Computed values

MnAl2 in P4/mmm
functional: r2SCAN
density: 3.67 g/cm^3
decomposition energy ΔE_d (compound minus competing phases): 101 meV/atom
E_coh: 3.63 eV per atom
D(E_F): 0.58 per eV per atom

KYGeS4 in P2_1
functional: HSE06
calculated electronic band gap: 3.52 eV
lab value: band gap = 3.15 eV

Mg10Zn3Ga3 in P-62m
functional: r2SCAN
E_f: -0.10 eV per atom

V6CoSi in Pm-3, (312) surface, no spin
functional: r2SCAN
work function φ: 3.93 eV